Within HSE06@PBE, silica [Fd-3m] ([111] axis strained uniaxially by -2.4%) is found to have a calculated bandgap of 7.13 eV. When unstrained SiO2 (phase not stated) is measured, the band gap is 9.0 eV (indirect).

Within r²SCAN+SOC, BiO2 [P42/mnm] (+3.6% uniaxial strain along [001]) is found to have a calculated bandgap of 0.00 eV. Measurements on unstrained BiO2 (C2/c) find a band gap of 2.0 eV (powder).

SnPbO2 [Cm] was studied in DFT (LDA), where its calculated bandgap equals 1.33 eV.

A nanosheet of MoSnS4 (lattice fixed to that of ZrSnS4) was studied in DFT (PBE), where its calculated bandgap equals 0.00 eV.

Na2KS3 [Amm2] was studied in HSE06@PBE, where its calculated bandgap equals 2.18 eV.

Within DFT (PBE), Hf2ZrNb2N5 [R-3m] (+2% biaxial strain in (0001), no Poisson relaxation) is found to have a calculated bandgap of 0.00 eV.

Within hybrid DFT (HSE06), marcasite iron disulfide ((001)-plane biaxial strain: +2%) is found to have a calculated bandgap of 1.90 eV.

Within hybrid DFT (HSE06), Cs2WI6 [Fm-3m] is found to have a calculated bandgap of 0.00 eV.

Pt2NCl [P-4m2] (+1.6% biaxial strain in (001), no Poisson relaxation) was studied in hybrid DFT (HSE06), where its calculated bandgap equals 0.00 eV.

WVS2Se2 [P-6m2] ([1-100] axis strained uniaxially by +2%) was studied in PBE+D3(BJ), where its calculated bandgap equals 0.00 eV.

Within DFT (r2SCAN), CrTi2VC4 [C2/m] ((100)-plane biaxial strain: +1.6%) is found to have a calculated bandgap of 0.00 eV.

Within GFN1-xTB (tight binding), SiGe [Pm] (uniaxial ε_[001] = -3%, ε⊥ = 0) is found to have a calculated bandgap of 0.00 eV. As measured, Si0.5Ge0.5 (alloy, amorphous) has an optical gap of 1.43 eV (film, hydrogenated a-Si,Ge:H, about 50 at.% Ge, magnetron sputtered, Tauc plot).

GeSc4Te7 [P-3m1] ((0001)-plane biaxial strain: -1.6%) was studied in HSEsol, where its calculated bandgap equals 0.95 eV.

InAl2GaN3Sb [P1] was studied in vdW-DF-cx, where its calculated bandgap equals 0.00 eV.

indium fluoride [Pm-3m] was studied in DFT (LDA), where its calculated bandgap equals 3.67 eV. In the lab, InF3 (R-3c) shows a band gap of 8.2 eV.

Within hybrid DFT (HSE06), LiCAF (LiCAF) ((0001)-plane biaxial strain: +2%) is found to have a calculated bandgap of 9.75 eV. As measured, unstrained LiCaAlF6 (P-31c) has an optical gap of 10.7 eV (optical absorption edge).